Simulation summary

FeV2 [P-3m1], P = 5 GPa | DFT-LDA | mean atomic volume 11.2 Å³/atom
IrRuMnNb [F-43m], (111) in-plane biaxial strain of -0.5% | GGA-PBEsol | mean atomic volume 14.5 Å³/atom
Ti2HfMg3N6 [C2/m] | r²SCAN | mean atomic volume 10.3 Å³/atom
Cd3BeSe4 [I-42m] | GGA-PBEsol | mean atomic volume 24.7 Å³/atom
2H-AlAgO2, [1-100] axis strained uniaxially by +1.5% | GGA-PBEsol | mean atomic volume 11.1 Å³/atom; vs measured: unstrained AlAgO2 (P63/mmc): volume 11.09 Å³/atom (diffraction)
Li2Au4YLa5 [I4mm] | GGA-PBEsol | mean atomic volume 26.1 Å³/atom
ordered Mg0.5Zn0.5Au [P4/mmm] | TM | mean atomic volume 16.1 Å³/atom
ordered HgS0.5Se0.5 [P-4m2] | PET-OMat-S (machine-learned potential) | mean atomic volume 28.9 Å³/atom